First-principles data

stannite-type Cu2ZnGeS4
functional: DD-r²SCANH with spin-orbit coupling
calculated band gap: 1.58 eV
measured: band gap = 2.25 eV (stannite, 300 K, direct)

Pt3Si (C2/m)
functional: revTPSS
calculated band gap: 0.00 eV

Ca2Zn3Ga (Cm)
functional: r2SCAN
calculated band gap: 0.00 eV

CuTe8S7O32 (P1)
functional: HSE06
calculated band gap: 3.37 eV

GaAl3N4 (Pm)
functional: evGW0
calculated band gap: 5.76 eV
measured: Al0.75Ga0.25N (alloy, wurtzite, P63mc): band gap = 5.25 eV (film, 300 K, deep-UV photoluminescence)

Ca3AlN3 (P6_3/m)
functional: HSE06
calculated band gap: 1.76 eV

Rb2Pd3S4 (Fddd)
functional: HSE06
calculated band gap: 2.29 eV

BiCoO(AsO4) (P-1)
functional: HSE06
calculated band gap: 3.93 eV